Simulation summary

NaGa5Ge (P4/nmm) by r2SCAN+rVV10 → E_f 0.04 eV atom⁻¹
hexagonal SrHI (strontium hydride iodide) (P-6m2) by r2SCAN+rVV10 → atomic volume 25.2 Å³ per atom [measured: SrHI (P4/nmm): volume = 26.91 Å³/atom (diffraction)]
monoclinic Cd3SbI3 (Pm) by r2SCAN+rVV10 → theoretical E_g 1.21 eV
Na3Li3Al2F12 garnet by HSE06 → theoretical minimum direct energy gap 9.72 eV
tetragonal Ti2CuSb3 (P-4m2) by r2SCAN → atomic volume 19.8 Å³ per atom [measured: volume = 22.18 Å³/atom (diffraction)]
NaCl-type sodium hydride by r2SCAN+rVV10 → theoretical minimum direct energy gap 5.25 eV
tetragonal Li3MgPt2Ge2 (P-4m2) by r2SCAN → volumetric mass density 8.47 g/cm³, formation energy ΔE_cp relative to the most competing phases 0 meV per atom, cohesive energy (E_coh) 3.85 eV atom⁻¹, DOS at E_F 0.31 per eV per atom
orthorhombic Li3VS4 (Pmn21) by r2SCAN → E_f -1.25 eV atom⁻¹
KLuO2 (R-3m) by r2SCAN → frequency of the highest optical mode at q = 0 neglecting LO–TO splitting 503 1/cm, phonon frequency ω of the strongest Raman-active mode with 120 < ω < 400 cm⁻¹ 380 1/cm, Raman scattering efficiency of the strongest peak in the 120–400 cm⁻¹ range 41.6 10⁻⁹ per cm and steradian, differential Raman cross-section per unit volume summed over all non-LO lines between 120 and 400 cm⁻¹ 41.6 10⁻⁹ per cm and steradian, contribution of the strongest Raman mode between 120 and 400 cm⁻¹ to the total peak area above 50 cm⁻¹ (without longitudinal optical modes) 97 %
orthorhombic ThVN3 (Pmc21) by r2SCAN → volumetric mass density 9.02 g/cm³, cohesive energy (E_coh) 6.47 eV atom⁻¹
Ge2SeCl2 (P-3m1) by r2SCAN+D4 → net magnetization 0.00 μ_B/atom
hexagonal BaRh3Ga2 (P6/mmm) by r2SCAN → net magnetization 0.00 μ_B/atom
Re3Pd (P63/mmc) by anisotropic Eliashberg theory in r2SCAN → superconducting transition temperature from anisotropic Eliashberg theory with the r2SCAN functional 0.2 K
orthorhombic CsMoO2(AsO4) (Fddd) by r2SCAN with independent particles and HSE06's gap, at long wavelengths → long-wavelength birefringence in the independent-particle approximation 0.085, static refractive index in the independent-particle approximation 1.86
Sc2InC MAX phase by r2SCAN → volumetric mass density 4.85 g/cm³, formation energy ΔE_cp relative to the most competing phases 4 meV per atom, cohesive energy (E_coh) 5.20 eV atom⁻¹, DOS at E_F 0.26 per eV per atom
rhombohedral AgCrTe2 (R3m) by r2SCAN+rVV10 → theoretical minimum direct energy gap 0.83 eV
3R-Nb2CS2 by r2SCAN+rVV10 → photon-energy span of the hyperbolic band 0.00 eV, chroma 6, L* 70, a* 2, yellowness (b*) 6, minimum ħω_p over polarizations 1.97 eV
monoclinic Ca(OH)F (P21/m) by r2SCAN → theoretical E_g 5.48 eV
hexagonal Ti2CS (P63/mmc) by PBEsol → PBEsol (∂P/∂T)_V at 300 K 3.94 MPa/K
tetragonal CrSe (chromium(II) selenide) (P4/nmm) by r2SCAN+rVV10 → atomic volume 21.4 Å³ per atom [measured: CrSe (P63/mmc): volume = 17.69 Å³/atom (diffraction)]
monoclinic TeO2 (tellurium dioxide) (P21), ISPIN = 1 by r2SCAN+rVV10 → volumetric mass density 5.80 g/cm³, cohesive energy (E_coh) 3.83 eV atom⁻¹ [measured: TeO2 (P41212): cohesive energy = 3.57 eV per atom (heats of formation); TeO2 (paratellurite, P41212): density = 5.9 g/cm³ (single crystal, 293 K)]
tetragonal Tl2PdCl4 (P4/mmm) by r2SCAN → high-frequency dielectric constant ε_∞ 3.66, wavenumber of the lowest optical phonon at the Γ point 33 1/cm, highest zone-centre vibrational frequency including the LO shift 324 1/cm
hexagonal Hf2S (dihafnium sulfide) (P63/mmc) by r2SCAN+rVV10 → volumetric mass density 11.22 g/cm³, formation energy ΔE_cp relative to the most competing phases -39 meV per atom, cohesive energy (E_coh) 6.68 eV atom⁻¹, DOS at E_F 0.37 per eV per atom [measured: density = 11 g/cm³ (x-ray)]
rhombohedral BaGeF6 (barium hexafluorogermanate) (R-3m) by r2SCAN, at 300 K with vibrations → mean atomic volume at T = 300 K (r²SCAN, lattice vibrations included) 14.12 Å³ per atom [measured: volume = 13.63 Å³/atom (diffraction)]
WC-type molybdenum monocarbide, substrate: TiN(111) by r2SCAN → misfit strain for the best simple lattice match to TiN(111) 2.8 %, misfit strain for the best symmetry-preserving match to TiN(111) 2.8 %, in-plane strain for the best simple symmetry-conserving match to (111)-oriented TiN 2.8 %, minimum matching area on TiN(111) within 2% lattice mismatch 93 Å²
tetragonal NaAlBr4 (sodium tetrabromoaluminate) (I41/a) by r2SCAN+rVV10 → frequency of the lowest-lying optical mode 34 1/cm, highest zone-centre vibrational frequency including the LO shift 427 1/cm, Na vibrational wavenumber (in phase with its own images) 108 1/cm
GaTeBr (Pnnm) by r2SCAN+rVV10 → atomic volume 30.8 Å³ per atom
orthorhombic BaAu2GeSe4 (I222) by PBE → largest principal effective mass of holes 2.26 m0, hole DOS mass 0.80 m0, energy separation between the highest and second-highest valence bands at the VBM k-point 0.90 eV, closest approach in energy of the top valence band to the next lower band around the VBM 0.80 eV
orthorhombic MoRhB (Pnma) by r2SCAN, from the optical spectrum → free-carrier plasma frequency ω_p 2.99 eV
tetragonal Y4SiS3 (I4/mmm) by r2SCAN → net magnetization 0.00 μ_B/atom
BaAu2S2 (I41/amd) by r2SCAN → volumetric mass density 7.30 g/cm³, formation energy ΔE_cp relative to the most competing phases -59 meV per atom, cohesive energy (E_coh) 4.06 eV atom⁻¹
orthorhombic CsSrI3 (cesium strontium iodide) (Pnma) by r2SCAN → volumetric mass density 3.96 g/cm³, formation energy ΔE_cp relative to the most competing phases 5 meV per atom, cohesive energy (E_coh) 3.16 eV atom⁻¹ [measured: CsSrI3 (Cmcm): density = 4.25 g/cm³ (single crystal, Eu-doped)]